compound & symmetry & theory & result & experimental value \\
\hline
Ca3Mn2Si4O14 & C2/c & r2SCAN+U & band-gap shift per unit pressure 8.0 meV/GPa; calculated ∂Eg/∂(ln V) -0.78 eV; calculated rate of change of the minimum vertical gap with the natural logarithm of volume -0.65 eV; fractional change in magnetic moment per fractional change in volume 0.09; modulus of hydrostatic compression 97.0 GPa & - \\
tetragonal MnRhGeO₆ & P4₂nm & r2SCAN+U & band-gap shift per unit pressure 1.6 meV/GPa; calculated ∂Eg/∂(ln V) -0.41 eV; calculated rate of change of the minimum vertical gap with the natural logarithm of volume -1.03 eV; fractional change in magnetic moment per fractional change in volume 0.78; modulus of hydrostatic compression 250 GPa & - \\
monoclinic Sr₂PtSnO₆ & P2₁/c & DFT-r2SCAN & band-gap shift per unit pressure 25.0 meV/GPa; calculated ∂Eg/∂(ln V) -4.21 eV; calculated rate of change of the minimum vertical gap with the natural logarithm of volume -4.21 eV; modulus of hydrostatic compression 168 GPa & - \\
triclinic C₁₄H₁₈CdO₁₂S₂ & P-1 & r2SCAN+rVV10 & band-gap shift per unit pressure -13.3 meV/GPa; calculated ∂Eg/∂(ln V) 0.26 eV; calculated rate of change of the minimum vertical gap with the natural logarithm of volume 0.16 eV; modulus of hydrostatic compression 19.5 GPa & - \\
orthorhombic K₂BaCu(NO₂)₆ & Fmmm & DFT-r2SCAN & band-gap shift per unit pressure -39.3 meV/GPa; calculated ∂Eg/∂(ln V) 1.19 eV; calculated rate of change of the minimum vertical gap with the natural logarithm of volume 1.12 eV; fractional change in magnetic moment per fractional change in volume 0.00; modulus of hydrostatic compression 30.3 GPa & - \\
orthorhombic Ba₃MgSi₂ & Ibam & DFT-r2SCAN & band-gap shift per unit pressure -64.7 meV/GPa; calculated ∂Eg/∂(ln V) 1.68 eV; calculated rate of change of the minimum vertical gap with the natural logarithm of volume 1.68 eV; modulus of hydrostatic compression 25.9 GPa & - \\
AuGaCr4S8 & F-43m & DFT-r2SCAN & band-gap shift per unit pressure -12.4 meV/GPa; calculated ∂Eg/∂(ln V) 1.19 eV; fractional change in magnetic moment per fractional change in volume 0.43; modulus of hydrostatic compression 96.0 GPa & - \\
orthorhombic BaYAuTe₂S & Cmcm & r2SCAN+rVV10 & band-gap shift per unit pressure -52.0 meV/GPa; calculated ∂Eg/∂(ln V) 2.61 eV; calculated rate of change of the minimum vertical gap with the natural logarithm of volume 1.42 eV; modulus of hydrostatic compression 50.1 GPa & - \\
monoclinic Y₂FeAlO₆ & P2₁/c & r2SCAN+U & band-gap shift per unit pressure -0.3 meV/GPa; calculated ∂Eg/∂(ln V) 0.06 eV; calculated rate of change of the minimum vertical gap with the natural logarithm of volume 0.06 eV; fractional change in magnetic moment per fractional change in volume 0.03; modulus of hydrostatic compression 203 GPa & - \\
monoclinic RbCu₃S₂ & C2/m & DFT-r2SCAN & band-gap shift per unit pressure 40.3 meV/GPa; calculated ∂Eg/∂(ln V) -1.94 eV; calculated rate of change of the minimum vertical gap with the natural logarithm of volume -1.46 eV; modulus of hydrostatic compression 48.1 GPa & - \\
C14H20N6NiS4 & P-1 & r2SCAN+rVV10 & band-gap shift per unit pressure -40.1 meV/GPa; calculated ∂Eg/∂(ln V) 0.46 eV; calculated rate of change of the minimum vertical gap with the natural logarithm of volume 0.58 eV; modulus of hydrostatic compression 11.4 GPa & - \\
monoclinic NiMnV₂O₇ & C2 & r2SCAN+U & band-gap shift per unit pressure -48.0 meV/GPa; calculated ∂Eg/∂(ln V) 5.39 eV; calculated rate of change of the minimum vertical gap with the natural logarithm of volume 5.49 eV; fractional change in magnetic moment per fractional change in volume 0.05; modulus of hydrostatic compression 112 GPa & - \\
tetragonal FeVAsO₆ & P4₂nm & r2SCAN+U & band-gap shift per unit pressure 3.6 meV/GPa; calculated ∂Eg/∂(ln V) -0.85 eV; calculated rate of change of the minimum vertical gap with the natural logarithm of volume -0.83 eV; fractional change in magnetic moment per fractional change in volume 0.19; modulus of hydrostatic compression 237 GPa & - \\
monoclinic SrSnSiS₄ & P2₁/m & DFT-r2SCAN & band-gap shift per unit pressure 10.0 meV/GPa; calculated ∂Eg/∂(ln V) -0.30 eV; calculated rate of change of the minimum vertical gap with the natural logarithm of volume -1.30 eV; modulus of hydrostatic compression 29.8 GPa & - \\
triclinic Cs(C₂HO₄)(C₂H₂O₄)·2H₂O & P-1 & r2SCAN+rVV10 & band-gap shift per unit pressure -15.7 meV/GPa; calculated ∂Eg/∂(ln V) 0.30 eV; calculated rate of change of the minimum vertical gap with the natural logarithm of volume 0.28 eV; modulus of hydrostatic compression 19.3 GPa & - \\
triclinic C₈H₂₀Br₂CoO₆ & P-1 & r2SCAN+rVV10 & band-gap shift per unit pressure -23.1 meV/GPa; calculated ∂Eg/∂(ln V) 0.30 eV; calculated rate of change of the minimum vertical gap with the natural logarithm of volume 0.29 eV; fractional change in magnetic moment per fractional change in volume -0.01; modulus of hydrostatic compression 13.1 GPa & - \\
half-Heusler NbRuSb & F-43m & DFT-r2SCAN & band-gap shift per unit pressure -4.0 meV/GPa; calculated ∂Eg/∂(ln V) 0.72 eV; calculated rate of change of the minimum vertical gap with the natural logarithm of volume 0.30 eV; modulus of hydrostatic compression 182 GPa & - \\
monoclinic AuTiF₆ & C2/m & r2SCAN+U+rVV10 & band-gap shift per unit pressure -8.2 meV/GPa; calculated ∂Eg/∂(ln V) 0.24 eV; calculated rate of change of the minimum vertical gap with the natural logarithm of volume 0.00 eV; fractional change in magnetic moment per fractional change in volume 0.08; modulus of hydrostatic compression 29.5 GPa & - \\
tetragonal AgCuAl₂Te₄ & I-4 & r2SCAN+rVV10 & band-gap shift per unit pressure 87.0 meV/GPa; calculated ∂Eg/∂(ln V) -4.74 eV; calculated rate of change of the minimum vertical gap with the natural logarithm of volume -4.74 eV; modulus of hydrostatic compression 54.5 GPa & - \\
tetragonal ScGeMoO₆ & P4₂nm & r2SCAN+U & band-gap shift per unit pressure 2.4 meV/GPa; calculated ∂Eg/∂(ln V) -0.57 eV; calculated rate of change of the minimum vertical gap with the natural logarithm of volume -0.52 eV; fractional change in magnetic moment per fractional change in volume 0.46; modulus of hydrostatic compression 232 GPa & - \\
hexagonal MoO₃ & P6₃ & DFT-r2SCAN & band-gap shift per unit pressure 10.2 meV/GPa; calculated ∂Eg/∂(ln V) -0.80 eV; calculated rate of change of the minimum vertical gap with the natural logarithm of volume 0.15 eV; modulus of hydrostatic compression 78.0 GPa & - \\
Ge2TeSe & R-3m & DFT-r2SCAN & band-gap shift per unit pressure -78.0 meV/GPa; calculated ∂Eg/∂(ln V) 4.46 eV; calculated rate of change of the minimum vertical gap with the natural logarithm of volume 4.37 eV; modulus of hydrostatic compression 57.2 GPa & Ge2TeSe (alloy, R3m): bulk modulus 43 GPa (synchrotron powder XRD in a diamond anvil cell) \\
CsIn3O5 & Pnma & DFT-r2SCAN & band-gap shift per unit pressure 42.0 meV/GPa; calculated ∂Eg/∂(ln V) -3.59 eV; modulus of hydrostatic compression 85.4 GPa & - \\
cubic Rb₂AgRhF₆ & Fm-3m & DFT-r2SCAN & band-gap shift per unit pressure 22.7 meV/GPa; calculated ∂Eg/∂(ln V) -1.29 eV; calculated rate of change of the minimum vertical gap with the natural logarithm of volume -1.68 eV; modulus of hydrostatic compression 57.1 GPa & - \\
triclinic C₁₀H₁₄Br₂ClN & P-1 & r2SCAN+rVV10 & band-gap shift per unit pressure -144 meV/GPa; calculated ∂Eg/∂(ln V) 1.61 eV; calculated rate of change of the minimum vertical gap with the natural logarithm of volume 1.22 eV; modulus of hydrostatic compression 11.2 GPa & - \\
rhombohedral CdPtF₆ & R-3 & DFT-r2SCAN & band-gap shift per unit pressure 65.7 meV/GPa; calculated ∂Eg/∂(ln V) -2.05 eV; calculated rate of change of the minimum vertical gap with the natural logarithm of volume -2.05 eV; modulus of hydrostatic compression 31.1 GPa & - \\
orthorhombic BaAg₆O₄ & Pnna & DFT-r2SCAN & band-gap shift per unit pressure 11.4 meV/GPa; calculated ∂Eg/∂(ln V) -0.67 eV; calculated rate of change of the minimum vertical gap with the natural logarithm of volume -0.50 eV; modulus of hydrostatic compression 58.7 GPa & - \\
tetragonal CaAg₂SnS₄ & I-42m & r2SCAN+rVV10 & band-gap shift per unit pressure -13.8 meV/GPa; calculated ∂Eg/∂(ln V) 0.58 eV; modulus of hydrostatic compression 42.3 GPa & - \\
monoclinic InGeF₇ & P2₁ & DFT-r2SCAN & band-gap shift per unit pressure 113 meV/GPa; calculated ∂Eg/∂(ln V) -5.75 eV; calculated rate of change of the minimum vertical gap with the natural logarithm of volume -5.75 eV; modulus of hydrostatic compression 50.8 GPa & - \\
rhombohedral Cd₂TeSe & R3m & r2SCAN+rVV10 & band-gap shift per unit pressure 29.9 meV/GPa; calculated ∂Eg/∂(ln V) -1.42 eV; calculated rate of change of the minimum vertical gap with the natural logarithm of volume -1.42 eV; modulus of hydrostatic compression 47.4 GPa & - \\
triclinic Ba₂Cu₂CrF₁₂ & P-1 & r2SCAN+U & band-gap shift per unit pressure -11.3 meV/GPa; calculated ∂Eg/∂(ln V) 0.74 eV; calculated rate of change of the minimum vertical gap with the natural logarithm of volume 0.73 eV; fractional change in magnetic moment per fractional change in volume 0.07; modulus of hydrostatic compression 65.7 GPa & - \\
triclinic C₁₈H₁₈N₈NiO₂ & P-1 & r2SCAN+rVV10 & band-gap shift per unit pressure -163 meV/GPa; calculated ∂Eg/∂(ln V) 1.84 eV; calculated rate of change of the minimum vertical gap with the natural logarithm of volume 1.89 eV; modulus of hydrostatic compression 11.3 GPa & - \\